Calculated properties

crystal, symmetry, system, theory, cell volume per atom [Å³/atom], expt.
zinc-blende AlP, F-43m, -0.8% biaxial strain in the (110) plane, DFT (PBEsol), 20.3, -
face-centered cubic Ag, -, at 1.5 GPa, DFT (PBE), 17.6, "Ag (Fm-3m) at ambient pressure: volume 17.05 Å³/atom (293 K, diffraction)"
trigonal AlB2N2P, No. 156, -1% biaxial strain in the (0001) plane, DFT (PBEsol), 9.3, -
cubic SrF2, -, -2.4% biaxial strain in the (001) plane, PET-OMat-S (machine-learned potential), 16.3, unstrained SrF2 (Fm-3m): volume 15.54 Å³/atom (diffraction)
tetragonal TiRuGe, No. 129, -, PET-MAD-S 1.6 (machine-learned potential), 16.1, -
ilmenite MgSnO3, -, -, DFT (r2SCAN), 11.2, -
wurtzite BN, -, -, PET-OMat-S (machine-learned potential), 6.0, BN (F-43m): volume 5.91 Å³/atom (diffraction)
NaLi3Br4, Pm-3m, -, PET-OMAD-S (machine-learned potential), 21.6, -
diamond (C), -, +2% biaxial strain in the (001) plane, DFT (PBEsol), 5.8, unstrained C (Fd-3m): volume 5.67 Å³/atom (diffraction)
D022 VAl3, No. 139, -, DFT (r2SCAN), 14.4, -
half-Heusler ScNiSb, F-43m, at 5 GPa, PET-OMat-S (machine-learned potential), 18.2, -
hexagonal WAl5, No. 182, -, WC, 15.2, -
tetragonal InBP2, No. 115, -, BLYP, 19.5, -
rhombohedral Mg3S2, No. 155, -, DFT (LDA), 20.7, -
rutile ZnF2, -, -, optB88-vdW, 12.0, volume 11.55 Å³/atom (diffraction)
cubic BAs, -, -2.25% uniaxial strain along [110], optB88-vdW, 13.9, unstrained BAs (F-43m): volume 13.63 Å³/atom (diffraction)
trigonal ordered HgS0.5Se0.5, No. 156, -, PET-OMAD-S (machine-learned potential), 27.0, -
rocksalt HfC, -, -, DFT (PBEsol), 12.2, -
NiAs-type SnCu, No. 194, -2% uniaxial strain along [0001], PW91, 19.3, unstrained SnCu (P63/mmc): volume 19.33 Å³/atom (diffraction)
B2 CoAl, Pm-3m, -, DFT (r2SCAN), 11.3, -
cubic W3Ag, No. 221, -, DFT (r2SCAN), 15.9, -
TaAs, P-62m, -, MACE-MPA-0 (machine-learned potential), 20.0, -
cubic Li, No. 229, +1.6% biaxial strain in the (001) plane, DFT (PBEsol), 20.2, "unstrained Li (Im-3m): volume 21.63 Å³/atom (293 K, diffraction)"
cubic BaF2, Fm-3m, -, DFT (PBEsol), 19.2, volume 19.86 Å³/atom (diffraction)